DFT results

| Compound | Space group | Case | Functional | Computed smallest direct gap [eV] | expt. |
|---|---|---|---|---|---|
| chalcopyrite MgSiAs2 | I-42d | (110) surface, 4.2 Å film | HSEsol | 1.845 | bulk MgSiAs2 (I-42d): band gap 1.83 eV |
| ferroelectric LiNbO3 | R3c | (11-20) surface, 7.8 Å film | GGA-PBE | 3.050 | bulk LiNbO3 (R3c): smallest direct gap 4.12 eV (optical absorption) |